{"formula": "pyrite-type FeTe2", "xc": "rev-vdW-DF2", "volume [A^3/atom]": 20.4, "lab value": "FeTe2 (Pnnm): volume 21.44 Å³/atom (diffraction)"}
{"formula": "ZrWS3Se", "sg": "P3m1", "xc": "r2SCAN+D3(BJ)", "volume [A^3/atom]": 20.7}
{"formula": "Ba2TaZrO6", "sg": "P4/mmm", "case": "at 2.5 GPa", "xc": "PBEsol", "volume [A^3/atom]": 13.9}
{"formula": "Ga4Mn", "sg": "Im-3m", "xc": "MACE-MPA-0 (machine-learned potential)", "volume [A^3/atom]": 17.9}
{"formula": "Sn2CuAg", "sg": "P-3m1", "xc": "PBE", "volume [A^3/atom]": 21.6}
{"formula": "TaCuS3", "sg": "Pnma", "case": "[001] axis strained uniaxially by -2.25%", "xc": "PET-MAD-S 1.6+D3(BJ) (machine-learned potential)", "volume [A^3/atom]": 19.2, "lab value": "unstrained TaCuS3 (Pnma): volume 19.80 Å³/atom (diffraction)"}
{"formula": "Sr2PbSnO6", "sg": "P4/mmm", "xc": "PBE", "volume [A^3/atom]": 15.1}
{"formula": "Al2WTi", "sg": "Pmmm", "xc": "MACE-MPA-0 (machine-learned potential)", "volume [A^3/atom]": 15.5}
{"formula": "NiPd", "sg": "R-3m", "xc": "PBEsol", "volume [A^3/atom]": 12.7}
{"formula": "In3Au", "sg": "C2/m", "case": "-1.5% (001) biaxial strain", "xc": "PBEsol", "volume [A^3/atom]": 23.2}
{"formula": "K2As2SnS6", "sg": "P-3", "case": "[11-20] axis strained uniaxially by +1.5%", "xc": "PBEsol", "volume [A^3/atom]": 25.4, "lab value": "unstrained K2As2SnS6 (P-3): volume 25.59 Å³/atom (293 K, diffraction)"}
{"formula": "WSTe", "sg": "P-3m1", "xc": "SevenNet-0+D3(BJ) (machine-learned potential)", "volume [A^3/atom]": 20.3}
{"formula": "ordered Ta0.75Nb0.25Ge", "sg": "Pmmm", "xc": "PET-OMat-S (machine-learned potential)", "volume [A^3/atom]": 18.3}
{"formula": "Zn2Mg5O7", "sg": "C2/m", "case": "[010] axis strained uniaxially by +1.5%", "xc": "MACE-MPA-0+D3(BJ) (machine-learned potential)", "volume [A^3/atom]": 9.6}
{"formula": "NiCo2VSi2", "sg": "Pmn2_1", "case": "at p = 2 GPa", "xc": "PBE", "volume [A^3/atom]": 11.6}
{"formula": "WNb", "sg": "R-3m", "xc": "PBE", "volume [A^3/atom]": 17.5}
{"formula": "Nb4TaZrN6", "sg": "C2/m", "case": "at p = 2.5 GPa", "xc": "PBEsol", "volume [A^3/atom]": 10.6}
{"formula": "In3Ag7", "sg": "P3m1", "case": "-2.25% (0001) biaxial strain", "xc": "PBE+D3(BJ)", "volume [A^3/atom]": 18.6}
{"formula": "hexagonal perovskite NiRbCl3", "xc": "SevenNet-l3i5 (machine-learned potential)", "volume [A^3/atom]": 25.8, "lab value": "volume 24.74 Å³/atom (diffraction)"}
{"formula": "MnHg2Ga2", "sg": "Fmmm", "xc": "MACE-MPA-0 (machine-learned potential)", "remark": "not the ground state", "volume [A^3/atom]": 21.7}
{"formula": "VTa2ZrN4", "sg": "Cmmm", "case": "at p = 3 GPa", "xc": "r2SCAN", "volume [A^3/atom]": 10.4}
{"formula": "B2 AlRu", "xc": "r2SCAN+rVV10", "volume [A^3/atom]": 13.2, "lab value": "volume 13.39 Å³/atom (diffraction)"}
{"formula": "Nb5HfCN5", "sg": "P3m1", "case": "at p = 8 GPa", "xc": "PBEsol", "volume [A^3/atom]": 10.5}
{"formula": "Zr5SnBa4O15", "sg": "Cmmm", "xc": "PBE", "volume [A^3/atom]": 15.0}
{"formula": "CsCl-type LaHg", "sg": "Pm-3m", "case": "+1.5% biaxial strain in the (001) plane", "xc": "r2SCAN+D4", "volume [A^3/atom]": 29.6, "lab value": "unstrained LaHg (Pm-3m): volume 28.25 Å³/atom (diffraction)"}
{"formula": "zincblende ZnS", "xc": "r2SCAN+D4", "volume [A^3/atom]": 19.4, "lab value": "volume 19.78 Å³/atom (diffraction)"}
{"formula": "Ga2InP2As", "sg": "I-4m2", "xc": "PBEsol", "volume [A^3/atom]": 22.7}
{"formula": "CuNa2LiS2", "sg": "P-6m2", "xc": "PBEsol", "volume [A^3/atom]": 17.4}
{"formula": "TiCa2SiO6", "sg": "P4/mmm", "case": "[110] axis strained uniaxially by +1%", "xc": "PBEsol", "volume [A^3/atom]": 10.4, "lab value": "unstrained TiCa2SiO6 (Fm-3m): volume 10.17 Å³/atom (diffraction)"}
{"formula": "ReTaS3Te", "sg": "P3m1", "xc": "LDA", "volume [A^3/atom]": 18.4}
{"formula": "rhombohedral GeTe", "case": "-1.6% (0001) biaxial strain", "xc": "PBE", "volume [A^3/atom]": 27.5, "lab value": "unstrained GeTe (Fm-3m): volume 26.81 Å³/atom (diffraction)"}
{"formula": "Ga3AlSc2Sb6", "sg": "Cm", "case": "at p = 1.5 GPa", "xc": "PBE", "volume [A^3/atom]": 24.9}